{"formula": "Sc2Pd2Sn", "sg": "P4/mbm, No. 127", "xc": "PET-OMAD-S (machine-learned potential)", "mean atomic volume [Å³/atom]": 18.5}
{"formula": "A15 Nb3Pb", "xc": "LDA", "mean atomic volume [Å³/atom]": 18.2, "lab value": "volume 18.96 Å³/atom (diffraction)"}
{"formula": "Mg2Au2Ag3", "sg": "C2/m, No. 12", "xc": "PBEsol", "mean atomic volume [Å³/atom]": 17.0}
{"formula": "Nb8Ir", "sg": "Fmmm, No. 69", "xc": "r2SCAN", "mean atomic volume [Å³/atom]": 17.4}
{"formula": "ordered MgS0.75Te0.125Se0.125", "sg": "I-42m, No. 121", "xc": "PET-MAD-S 1.6+D3(BJ) (machine-learned potential)", "mean atomic volume [Å³/atom]": 23.9}
{"formula": "Cd2ZnTe3", "sg": "Cc, No. 9", "xc": "r2SCAN", "mean atomic volume [Å³/atom]": 32.8}
{"formula": "Sc5Co4Pd", "sg": "P4/mmm, No. 123", "xc": "MACE-MPA-0 (machine-learned potential)", "mean atomic volume [Å³/atom]": 15.8}
{"formula": "TiAgAl5", "sg": "Cm, No. 8", "xc": "r2SCAN+rVV10", "mean atomic volume [Å³/atom]": 16.3}